| formula | space group | case | method | remark | result | lab value |
|---|---|---|---|---|---|---|
| PVO<sub>4</sub> | Cmmm | - | HSE06 | not the ground state; doubtful: the k-mesh, or the interpolation on it, may be too coarse | maximum atom-resolved spin moment 0.960 μ_B | PVO4 (Cmcm): ordered moment = 0.8 μB (for V, at 2 K, by neutron diffraction, on a powder) |
| Pt<sub>2</sub>NiAg<sub>2</sub>Cu<sub>7</sub> | Pmmm | P = 4 GPa | PBEsol | - | longest Ag–X distance (X = first-shell neighbor) 2.721 angstrom; volume change -2.096 % | - |
| TaSi | P6<sub>3</sub>/mmc | - | MACE-MPA-0 (machine-learned potential) | without LO-TO splitting | maximum zone-center phonon frequency (no LO-TO splitting) 437 cm⁻¹ | - |
| Al<sub>2</sub>AsSb | P3m1 | +2% biaxial strain parallel to (0001), zero out-of-plane strain | PBEsol | doubtful: the gap is so narrow that the bands may be crossed or inverted | calculated band gap E<sub>g</sub> 0.1 eV | - |
| GeAs<sub>2</sub>STe<sub>3</sub> | - | 2D sheet, at the lattice parameters of GeSb<sub>2</sub>STe<sub>3</sub> | LDA | - | mean NN distance 2.768 angstrom; thickness d from the bottommost to the topmost atom 9.474 angstrom; average As-site bond length (6 nearest neighbors) 2.778 angstrom | - |
| cubic gallium nitride | - | biaxially strained by +2.4% in the (001) plane | GFN1-xTB (tight binding) | - | cell volume per atom 13 Å³/atom | unstrained GaN (P63mc): volume = 11.52 Å³/atom (diffraction) |
| NaLiB<sub>2</sub>O<sub>4</sub> | I-4 | under uniaxial strain of -1.2% in the [110] direction | PBE | - | m<sub>h</sub>* (harmonic average over directions) 3.528 mₑ; strain energy 0.734 meV/atom; σ<sub>uniaxial</sub> (tensile > 0) -2.181 GPa | - |
| ZrSn<sub>2</sub>Si<sub>3</sub>O<sub>12</sub> | P1 | - | HSE03 | - | calculated band gap E<sub>g</sub> 3.9 eV | - |